Computed values

| Formula | Space group | Case | Functional | Remark | Highest zone-center phonon frequency [cm⁻¹] | lab value |
|---|---|---|---|---|---|---|
| Al3Ga3N5As | Cm | - | PET-OMat-S (machine-learned potential) | without LO-TO splitting | 674 | - |
| vacancy-ordered double perovskite Cs2TeCl6 | Fm-3m | - | GGA-PBEsol | without LO-TO splitting | 278 | highest zone-centre phonon = 286 cm⁻¹ (powder, Raman) |
| half-Heusler NiHfSi | - | - | MACE-MPA-0 (machine-learned potential) | without LO-TO splitting | 295 | - |
| trigonal Te | P3221 | +0.8% biaxial strain in the (0001) plane | PET-MAD-S 1.6+D3(BJ) (machine-learned potential) | without LO-TO splitting | 137 | unstrained Te (P3121): highest zone-centre phonon = 141.2 cm⁻¹ (powder, Raman) |
| alpha-AlLiO2 | - | - | r2SCAN+D4 | doubtful; without LO-TO splitting | 743 | - |
| GaAlP2 | P3m1 | - | r²SCAN | without LO-TO splitting | 441 | - |
| ZnBa2TeO6 | Fm-3m | +2% (001) biaxial strain, out-of-plane dimension fixed | PET-OMAD-S (machine-learned potential) | without LO-TO splitting | 630 | - |
| Cd4MgS4Se | I-4m2 | - | PET-OMAD-S (machine-learned potential) | without LO-TO splitting | 348 | - |